When Cd on the Al site in ScAl [R-3m, #166] (+4.5% (111) epitaxial strain, dopant fraction 1/16) is calculated with DFT (PBEsol), the a is 4.943 Å, the c is 5.776 Å, the average bond length at the dopant site (8 nearest neighbors) is 3.008 Å and the ΔV/V (per-atom volumes) is 0.244 %.
We ran DFT (PBEsol) on NiAs-type zirconium monotelluride and found that its a is 3.690 Å, its c is 7.864 Å, its crystallographic density Dx is 7.835 g/cc, its mean nearest-neighbor separation is 2.899 Å and its minimum interatomic distance is 2.899 Å. Experimentally, it has a = 3.962, c = 6.693 Å (diffraction).
When O on the C site (site 1 of 4) in HfTa4NbC6 [P2/m, #10] (1-in-12 replacement) is calculated with DFT (PBEsol), the a is 5.484 Å, the unit-cell parameter b is 3.165 Å, the c is 7.732 Å, the average bond length at the dopant site (6 nearest neighbors) is 2.337 Å and the ΔV/V (per-atom volumes) is 0.293 %.
We ran DFT (PBE) on Fe3C2 [I4/mmm, #139] and found that its a is 2.814 Å, its c is 11.58 Å, its crystallographic density Dx is 6.940 g/cc, its mean nearest-neighbor separation is 1.886 Å and its minimum interatomic distance is 1.861 Å.